DFT results

Q: What does PBEsol give for FeGeSi in #69 (biaxially strained by -1.5% in the (001) plane)?
A: The magnetic moment is 0.00 μ_B/atom.

Q: What does PET-OMat-S (machine-learned potential) give for Sc6HgAlC2 in #123?
A: The V/N is 18.5 Å³/atom.

Q: What does GFN1-xTB (tight binding) give for cubic vanadium monocarbide (remark: without LO-TO splitting)?
A: The top zone-centre optical mode is 432 cm⁻¹.

Q: What does PBE give for ordered MgSe0.25Te0.75 in #156?
A: The calculated band gap is 2.06 eV.

Task: estimate the PBE+rVV10L result for FeZn3Ni3Ge in #99.
Answer: magnetic moment 0.39 μ_B/atom

Q: What does Tersoff (force field) give for ordered Si0.5Ge0.5 in #8 (biaxially strained by +0.8% in the (001) plane)?
A: The total energy per atom referenced to zero strain is 1.687 meV/atom and the direction-averaged in-plane stress σ_ip (positive for tension) is 1.567 GPa.

Task: estimate the SevenNet-l3i5 (machine-learned potential) result for K2CuPCl6 in #225.
Answer: modulus of rigidity (Hill average) 4.72 GPa, E_Hill 13.49 GPa, elastic stiffness c11 31.62 GPa, elastic stiffness c12 31.13 GPa, elastic stiffness c44 14.57 GPa and ν_VRH 0.428

Task: estimate the PBE result for ordered Mg0.25Cd0.25Zn0.5O in #6 (+3.6% axial strain in the [010] direction).
Answer: unit cell dimension a 5.383 Å, unit-cell edge length b 3.482 Å, c-axis lattice parameter 5.781 Å, crystal density 5.080 g cm⁻³, mean distance to the closest neighbouring atom 2.025 Å and d_min(Mg–first shell) 1.969 Å

Q: What does PBEsol give for In6PAs5 in #156 (remark: without LO-TO splitting)?
A: The top zone-centre optical mode is 306 cm⁻¹.

Q: What does PBEsol give for Ge3Sn in P-4m2?
A: The V/N is 25.7 Å³/atom.

Task: estimate the PBEsol result for Ga2AlN3 in #9 (remark: doubtful: it includes the strain energy of another functional's geometry).
Answer: energy per atom referenced to the Imm2 atomic arrangement -0.433 meV/atom

Q: What does r2SCAN give for gallium antimonide?
A: The V/N is 28.8 Å³/atom.

Task: estimate the PBEsol result for Mg2ZnO3 in #164 ([0001] axis strained by +1.6%, remaining dimensions unchanged).
Answer: calculated band gap 2.92 eV

Task: estimate the r2SCAN result for Ni4B3 in #15 (biaxially strained by +2% in the (001) plane).
Answer: V/N 8.5 Å³/atom
In experiments on unstrained Ni4B3 (C2/c), the volume is 8.52 Å³/atom (diffraction).

Q: What does GW (G0W0 from PBE) give for Sc2InAlN4 in Pmmm?
A: The calculated band gap is 1.91 eV.

Task: estimate the GLLB-SC result for ZnSnO3 in Pnma.
Answer: electron effective mass 0.23 m_0

Q: What does PBEsol give for aluminium telluride in #167 (remark: doubtful: the gap is so narrow that the bands may be crossed or inverted)?
A: The calculated band gap is 0.13 eV.
Measurements on Al2Te3 (phase not stated) find a band gap of 2.4 eV.

Task: estimate the MACE-MPA-0 (machine-learned potential) result for NiRu2Co in #187.
Answer: modulus of rigidity (Hill average) 124.0 GPa, E_Hill 319.5 GPa, elastic stiffness c11 427.8 GPa, elastic stiffness c12 186.1 GPa, elastic stiffness c13 145.9 GPa and elastic stiffness c33 448.0 GPa

Q: What does PBEsol give for Mg2Ge2N3Cl3 in #146 (biaxially strained by +1.2% in the (10-10) plane)?
A: The calculated lowest direct band-gap energy E_dir is 1.764 eV.

Q: What does LDA give for ordered W0.5Mo0.5N in #156?
A: The V/N is 11.4 Å³/atom.

Task: estimate the PBE result for ZnCdW2O8 in P2 (-1.6% uniaxial strain along [100]).
Answer: calculated lowest direct band-gap energy E_dir 2.938 eV

Task: estimate the PBEsol result for GaAl6As5Sb2 in R3m (+0.8% biaxial strain in the (0001) plane).
Answer: lattice strain Δd/d_0 of the (0001) planes -0.423 %

Task: estimate the PBE result for MnFeO2 in I41/amd (remark: doubtful).
Answer: formation energy per atom -0.97 eV/atom

Q: What does LDA give for luzonite-type In0.25Ga0.75As (remark: doubtful: the gap is so narrow that the bands may be crossed or inverted)?
A: The calculated lowest direct band-gap energy E_dir is 0.075 eV.
Experiment gives In0.25Ga0.75As (alloy, F-43m) a band gap of 1.18 eV (film, strained on GaAs, optical measurement).

Q: What does PBEsol give for W2MoSi6 in #21 (under an applied pressure of 8 GPa)?
A: The unit cell dimension a is 4.525 Å, the unit-cell edge length b is 7.844 Å, the c-axis lattice parameter is 6.529 Å, the crystal density is 9.060 g cm⁻³, the mean distance to the closest neighbouring atom is 2.529 Å and the d_min(Mo–first shell) is 2.538 Å.

Task: estimate the PBEsol result for Sr2BiTaO6 in #38 (biaxially strained by -2% in the (010) plane).
Answer: total energy per atom referenced to zero strain 3.953 meV/atom and direction-averaged in-plane stress σ_ip (positive for tension) -1.748 GPa

Task: estimate the PBE0@PBE result for potassium metaphosphate in #160 (under an applied pressure of 2 GPa).
Answer: calculated band gap 5.71 eV

Q: What does HSE06@PBE give for HfSn3S2Se6 in P3m1?
A: The calculated lowest direct band-gap energy E_dir is 1.534 eV.

Q: What does PET-OMat-S (machine-learned potential) give for In6AlAs4Sb3 in #160 (biaxially strained by -1% in the (0001) plane)?
A: The total energy per atom referenced to zero strain is 1.872 meV/atom and the direction-averaged in-plane stress σ_ip (positive for tension) is -0.962 GPa.

Q: What does PBEsol give for TaNbC2 in P-6 (-0.8% biaxial strain in the (0001) plane)?
A: The unit cell dimension a is 5.206 Å, the c-axis lattice parameter is 6.042 Å, the crystal density is 10.46 g cm⁻³, the mean distance to the closest neighbouring atom is 2.151 Å, the d_min(Ta–first shell) is 2.135 Å and the d_max from Ta to its first coordination shell is 2.171 Å.

Q: What does PET-OMat-S (machine-learned potential) give for TiCuNi2 in R3m (remark: without LO-TO splitting)?
A: The top zone-centre optical mode is 285 cm⁻¹.

Q: What does r2SCAN give for Fe3CoPt3Ni5 in #47?
A: The electronic DOS in a window of about ±0.4 eV centered on the Fermi energy is 0.560 states/eV per atom, the degree of spin polarisation around E_F is -46.69 % and the max. atomic spin moment m_s is 3.282 μB.